Computed values

GaAlN2 [P3m1] (-2% biaxial strain in the (0001) plane) was studied in PBE (remark: without LO-TO splitting), where its maximum zone-center phonon frequency (no LO-TO splitting) equals 772 cm-1.
Na2MgSe2 [Ibam, No. 72] was studied in PBEsol, where its calculated minimum direct energy gap equals 2.089 eV.
Within HSE06@PBE, CdZnS2 [P3m1] is found to have a calculated energy gap of 2.38 eV.
A two-dimensional crystal of Ti3S5Se was studied in r2SCAN, where its ionization potential equals 5.83 eV.
Ru4Ge3C [R3, No. 146] (+0.5% uniaxial strain parallel to [0001]) was studied in PBE, where its lowest optical-branch frequency at the BZ center (negative for an imaginary mode) equals 117.3 cm-1.
NaAgB2C2 [P-3m1, No. 164] was studied in PET-OMat-S (machine-learned potential), where its lowest optical-branch frequency at the BZ center (negative for an imaginary mode) equals -66.08 cm-1.
Within PW91, CaRu2PAs [I4mm, No. 107] (same cell size and shape as CaFe2PAs) is found to have a D(E) averaged from about 0.2 eV below to about 0.2 eV above EF of 0.439 states/eV per atom.
A two-dimensional crystal of Al3Se2S was studied in PBE0@PBE, where its calculated minimum direct energy gap equals 3.411 eV.
Within HSE06@PBE, WMo3S4Se4 [Pm, No. 6] is found to have a calculated energy gap of 1.31 eV.
Within LDA, Se5Te [C2, No. 5] (biaxial ε∥ = -1.5%, (010) plane) is found to have a strain energy of 3.247 meV atom⁻¹ and an avg. in-plane stress (+ = tension) of -1.446 GPa.
Within GLLB-SC, ZrGeSi2O8 [P3, No. 143] (remark: doubtful) is found to have a directional harmonic mean hole mass ⟨1/mh*⟩⁻¹ of 3.441 m_e.
silver [R-3m, No. 166] was studied in LDA, where its D(E) averaged from about 0.2 eV below to about 0.2 eV above EF equals 0.279 states/eV per atom and its average band velocity magnitude at EF equals 12.91 10⁵ m/s.
In the lab, NaInO2 (rhombohedral delafossite, R-3m) at ambient pressure shows a band gap of 3.9 eV (powder, diffuse reflectance spectroscopy). NaInO2 [P3m1] (at 4 GPa) was studied in revPBE, where its calculated energy gap equals 0.00 eV.
Within SCAN, BaCaHf2O6 [P4mm, No. 99] is found to have a conduction-band effective mass of 0.57 m_e.
Within PET-OMAD-S (machine-learned potential), BaSrHgBi2 [P3m1, No. 156] is found to have a cell volume per atom of 36.1 A^3/atom.
When unstrained Ag2Se (P212121) is measured, the volume is 19.80 Å³/atom (diffraction). silver selenide [Fm-3m, No. 225] (biaxial ε∥ = -1.2%, (001) plane) was studied in r2SCAN, where its cell volume per atom equals 21.7 A^3/atom.
Within PET-OMAD-S+D3(BJ) (machine-learned potential), CuAu-ordered In0.5Ga0.5P [P-4m2, No. 115] is found to have a bulk modulus K of 77 GPa.
Experiment gives Ni3Sn4 (C2/m) a = 12.214, b = 4.06, c = 5.219 Å (diffraction, on the paper's own axes). Experiment gives Ni3Sn4 (C2/m) at ambient pressure a density of 8.65 g/cm³ (298 K). Within PBE, Ni3Sn4 [C2/m] (at 6 GPa) is found to have a lattice parameter a of 12.08 Å, a unit-cell parameter b of 4.028 Å, a unit cell dimension c of 5.192 Å, a calculated density of 8.879 g cm⁻³, a mean nearest-neighbor separation of 2.569 Å and a shortest Ni nearest-neighbour distance of 2.515 Å.
Al2InGaO6 [P-3m1, No. 164] (biaxial ε∥ = +1.6%, (0001) plane) was studied in PBE, where its calculated minimum direct energy gap equals 2.419 eV.
Within LDA, a two-dimensional crystal of SnGeSSe is found to have a calculated energy gap of 0.85 eV.
Ge3HfO8 [Immm, No. 71] (-1.5% uniaxial strain parallel to [010]) was studied in PBEsol, where its lattice parameter a equals 6.006 Å, its unit-cell parameter b equals 6.249 Å, its unit cell dimension c equals 6.479 Å, its calculated density equals 7.161 g cm⁻³, its mean nearest-neighbor separation equals 1.906 Å and its shortest O nearest-neighbour distance equals 1.873 Å.
NiAs-type PtSb [P63/mmc] (-1% biaxial strain in the (11-20) plane) was studied in PBE, where its D(E) averaged from about 0.2 eV below to about 0.2 eV above EF equals 0.460 states/eV per atom, its strain energy equals 2.305 meV atom⁻¹ and its avg. in-plane stress (+ = tension) equals -1.811 GPa.
Within PBE, Hf2ZrTiO8 [C2/m, No. 12] (biaxial ε∥ = -2.25%, (001) plane) is found to have a strain energy of 12.21 meV atom⁻¹ and an avg. in-plane stress (+ = tension) of -6.925 GPa.
Within LDA, MnGe3S2Se2 [Imm2, No. 44] ((001) biaxial strain, ε∥ = +3%, ε⊥ = 0) is found to have a maximum site-projected spin moment of 4.740 μ_B.
Within r2SCAN, TaSbS5 [I4mm, No. 107] is found to have a calculated energy gap of 0.00 eV.
Sc2O2Te [I4/mmm, No. 139] was studied in MACE-MPA-0 (machine-learned potential), where its bulk modulus K equals 83 GPa.
Within PBEsol, Co2InSb [C2/m] (-1.5% biaxial strain in the (100) plane) is found to have a lattice parameter a of 12.37 Å, a unit-cell parameter b of 4.079 Å, a unit cell dimension c of 5.027 Å, a calculated density of 9.384 g cm⁻³, a mean nearest-neighbor separation of 2.510 Å and a shortest Sb nearest-neighbour distance of 2.482 Å.
A sheet of VS2 (+2.4% biaxial strain in its plane) was studied in MACE-MPA-0 (machine-learned potential), where its strain energy equals 8.689 meV atom⁻¹ and its average in-plane stress σ2D (+ tensile, − compressive) equals 1.869 N/m.
Cr3P [I-42m, No. 121] was studied in PBE, where its cell volume per atom equals 11.5 A^3/atom.
Within HSE06, CaPbHfTiO6 [Pm, No. 6] (under an applied pressure of 6 GPa) is found to have a calculated energy gap of 3.61 eV.
Within rev-vdW-DF2, Hf4AgZnAl6 [C2/m, No. 12] (+1.5% shear deformation between [010] and [100]) is found to have a D(E) averaged from about 0.4 eV below to about 0.4 eV above EF of 0.543 states/eV per atom, a strain energy of 0.995 meV atom⁻¹ and a σ_shear of 1.232 GPa.
Within PBE, PtNiS2 [Pmmm, No. 47] ((001) biaxial strain, ε∥ = +3%, ε⊥ = 0) is found to have a strain energy of 21.04 meV atom⁻¹ and an avg. in-plane stress (+ = tension) of 5.850 GPa.